Simulation summary

We ran MVS on Ag2HgSSiTe3 in Cm and found that its harmonic average of the effective mass of holes over crystal directions is 0.351 mₑ. When Co2NbRu2W in Imm2 is calculated with TM, the density of states within about 0.2 eV of the Fermi energy is 1.209 states/eV per atom, the spin polarisation in the vicinity of the Fermi level is -10.19 % and the maximum local spin moment is 1.260 Bohr magnetons. We ran r²SCAN on C5Si4V in R3m (in the HfSi4C5 lattice) and found that its magnetic moment is 0.10 μB/atom. When L12 Pd3Ti (-3% biaxial strain parallel to (111), zero out-of-plane strain) is calculated with LDA, the density of states within about 0.2 eV of the Fermi energy is 0.518 states/eV per atom, the ⟨vF⟩ is 2.210 10⁵ m/s, the ΔE vs. the undeformed cell is 50.82 meV per atom and the average in-plane normal stress (+ tensile, − compressive) is -20.85 GPa. We ran GGA-PBEsol on AgAlMg2Te4 in I-42m and found that its lowest ω_opt(Γ) (< 0 if imaginary) is 36.60 1/cm, its relative permittivity εr (electronic contribution, averaged over directions) is 7.019 and its n∞ (orientational average) is 2.649. We ran HSE on AlBa4Zn2 in R-3m and found that its volume is 40.4 Å^3/atom. We ran LDA on Mo3Te8V in Pmm2 and found that its magnetic moment is 0.00 μB/atom. We ran r²SCAN on C2Hf2NW in Imm2 and found that its ρ is 13.93 g cm⁻³, its average nearest-neighbor distance is 2.209 Å, its lattice parameter along the a axis is 3.203 Å, its lattice parameter b is 4.461 Å, its c lattice constant is 9.660 Å and its average distance from the W site to its 6 nearest neighbors is 2.256 Å. We ran GGA-PBEsol on Co2FeGa in Fm-3m and found that its formation enthalpy is -0.24 eV atom⁻¹. Measurements on it find a formation enthalpy of -103 kJ/mol (give or take 0.027, at 298 K, by direct synthesis calorimetry). We ran GGA-PBEsol on NiVO4 in P2/c and found that its density of states within about 0.4 eV of the Fermi energy is 0.441 states/eV per atom, its spin polarisation in the vicinity of the Fermi level is 34.23 % and its maximum local spin moment is 0.596 Bohr magnetons. We ran HSE on W2MoSe2Te4 in P3m1 (remark: doubtful: it includes the strain energy of another functional's geometry) and found that its formation enthalpy is -0.29 eV atom⁻¹. We ran rVV10 on C18H10F3NO6S4 in P-1 and found that its calculated minimum direct energy gap is 0.942 eV. When Cu6SbSn in P-6m2 is calculated with SevenNet-l3i5 (machine-learned potential), the Hill shear modulus is 12.56 GPa, the VRH Young's modulus is 36.21 GPa, the elastic stiffness coefficient c11 is 106.9 GPa, the elastic stiffness coefficient c12 is 95.96 GPa, the elastic stiffness coefficient c13 is 98.47 GPa and the elastic stiffness coefficient c33 is 148.9 GPa. We ran MS2 on AgNiS2 in P63/mmc (+0.75% biaxial strain in the (0001) plane) and found that its density of states within about 0.2 eV of the Fermi energy is 0.636 states/eV per atom. We ran LDA on CuMo8 in I4/mmm (+1.5% [110] uniaxial strain) and found that its density of states within about 0.2 eV of the Fermi energy is 0.792 states/eV per atom. When ZrAgZn in P-62m is calculated with PET-MAD-S 1.6 (machine-learned potential), the formation enthalpy is -0.14 eV atom⁻¹. When ordered KInS1.5Te0.5 in C2 ((010) in-plane biaxial strain of +2%) is calculated with HSE, the calculated bandgap is 2.75 eV. When tungsten(IV) sulfide in P-6m2 (at a pressure of 4.5 GPa) is calculated with mTASK, the conduction-band effective mass is 0.58 mₑ. We ran GGA-PBEsol on C3MoSiTi in P3m1 (remark: doubtful: the cell is unstable against strain in DFT) and found that its elastic stiffness coefficient c11 is 315.8 GPa, its elastic stiffness coefficient c12 is 161.2 GPa, its elastic stiffness coefficient c13 is 127.6 GPa, its elastic stiffness coefficient c33 is 386.8 GPa and its elastic stiffness coefficient c44 is -19.41 GPa. We ran PBEsol+U on calcite-type FeBO3 in R-3c and found that its magnetic moment is 0.00 μB/atom. We ran GGA-PBEsol on As2CuMg2O8 in P-1 (remark: doubtful: the result may have an error that comes from the set-up or the analysis) and found that its conduction-band effective mass is 6.11 mₑ. We ran SOGGA on GaMgNi2 in P4/mmm and found that its density of states within about 0.4 eV of the Fermi energy is 0.522 states/eV per atom. When GaO3Y in Pm-3m is calculated with GGA-PBEsol, the volume is 10.9 Å^3/atom. We ran r2SCAN+rVV10 on HfMoS2Te2 in P-6m2 and found that its volume is 23.8 Å^3/atom.